Simulation summary

According to r²SCAN+rVV10, the Bi₂Mg₂Ba(103) surface [I4/mmm] has a surface energy of 0.50 J/m2.

According to DD-RSH-CAM with spin-orbit coupling, BeZn₃Se₄ [P4̄3m] has a computed band gap of 3.52 eV.

At the r2SCAN level, Hᵢ in HfMgN₂ [I4₁/amd] shows a volume that one added H atom takes up of 2.2 Å³ and a change of the cell's net moment with one H atom added of 0.00 μB.

According to r2SCAN, the (110) surface of HfMnRh2 [Fm-3m] has a surface energy of 2.05 J/m2.

According to r2SCAN, the rutile GeO₂(310) surface has a surface energy of 1.41 J/m2.

According to r2SCAN, TiSc₃C₂ [R3̄m] has a shear modulus of 64 GPa and a Young's modulus of 157 GPa.

Measurements on GaI3 (monoclinic, P21/c) find a density of 4.5 g/cm³ (298 K). Measurements on GaI3 (phase not stated) find a cohesive energy of 2.15 eV per atom (heats of formation). According to r2SCAN, GaI₃ [Cmc2₁] has a density of 4.16 g/cm³, an energy above competing phases of 19 meV/atom and a cohesive energy of 2.21 eV/atom.

According to r²SCAN+rVV10, the orthorhombic antiperovskite Ba₃GeO(121) surface (remark: perhaps lowered by a distortion) has a surface energy of 0.60 J/m2.

According to r2SCAN, the (20-1) surface of LiWO2 [P-1] has an ionization energy of 3.86 eV.

According to r2SCAN, the (001) surface of Sm5Pt2Sb [I4/mcm] has a work function of 3.60 eV.

At the r2SCAN level, the Hg₂Zr₃CN(0001) surface [R3m] (remark: on the first side of (0001), nearest to Hg) shows a barrier to splitting gaseous H2 in r2SCAN of 0.54 eV.

According to r2SCAN, TaPtAl [Imma] has a net magnetic moment of 0.00 μB/atom.

At the r²SCAN+rVV10 level, V_Cu (q = 0) in CuK₃Te₂ [R3̄c] (copper chemical potential at its upper limit) shows a formation energy of 0.71 eV.

According to r²SCAN+rVV10, AlIn₂Mg₃P₃Se₂S [Pmn2₁] has a density of 3.49 g/cm³, an energy above competing phases of 77 meV/atom and a cohesive energy of 3.74 eV/atom.

According to r2SCAN, the ordered HfGa₀.₅Al₀.₅(021) surface [P2₁/c] has a work function of 4.54 eV.

At the HSE06 level, Hg₃CaO₂ [C2/m] shows a computed least direct gap of 1.63 eV.

At the r²SCAN+rVV10 level, Ag2AuTaTe4 [P-42m] shows a net magnetic moment of 0.00 μB/atom.

According to r2SCAN, the Sc₂GdK₃O₆(001) surface [C2/m] has a surface energy of 0.77 J/m2.

In the lab, Pd3Ti (P63/mmc) shows a formation enthalpy of -260 kJ/mol, or -0.674 eV per atom. According to r2SCAN, D024 Pd₃Ti has a formation energy of -0.66 eV/atom.

At the r2SCAN level, Nb₄Cu₄AgCs₁₀SbTe₂₀ [C2] shows a shear modulus of 5 GPa and a Young's modulus of 13 GPa.

According to a learned potential, harmonic, on a structure that the potential relaxed and DFT didn't, SrBa₂As₂ [P2₁/c] has a lowest optical phonon at Γ (negative if imaginary) by a learned potential of 25 cm⁻¹, a highest phonon at Γ without the LO shift by a learned potential of 169 cm⁻¹, a lowest phonon among the waves that double the cell (negative if imaginary) by a learned potential of 16 cm⁻¹, a most imaginary phonon (negative, or 0 if there is none) by a learned potential of 0 cm⁻¹, a top of the phonon spectrum by a learned potential of 187 cm⁻¹ and a mean phonon frequency by a learned potential of 101 cm⁻¹.

According to PBEsol, Ni₂₃Fe₂₄Zr [Fmmm] has a volume of 11.0 Å³/atom.

At the an optimally tuned hybrid with spin-orbit coupling level, Cd₂SiO₄ [Fddd] shows a computed band gap of 4.25 eV.

At the r²SCAN+rVV10 level, Al₁₂Ir₂Ni₉CoLa₁₂ [Pm] shows a bulk modulus of 85 GPa.